Computed values

formula, space group, system, method, remark, maximum zone-center phonon frequency (no LO-TO splitting) [1/cm], expt.
cubic BaTiO₃, No. 221, external pressure of 4 GPa, LDA, without LO-TO splitting, 492, "BaTiO3 (P4mm) at ambient pressure: highest zone-centre phonon 515 cm⁻¹ (single crystal, Raman)"
K₃TaO₈, No. 121, -, PBEsol, without LO-TO splitting, 900, "highest zone-centre phonon 833 cm⁻¹ (powder, room-temperature Raman)"
ScYN₂, No. 10, -, PBEsol, without LO-TO splitting, 619, -
TiO₂, No. 180, -, PBEsol, without LO-TO splitting, 975, "TiO2 (rutile, P42/mnm): highest zone-centre phonon 826 cm⁻¹ (B2g, highest Raman-active mode)"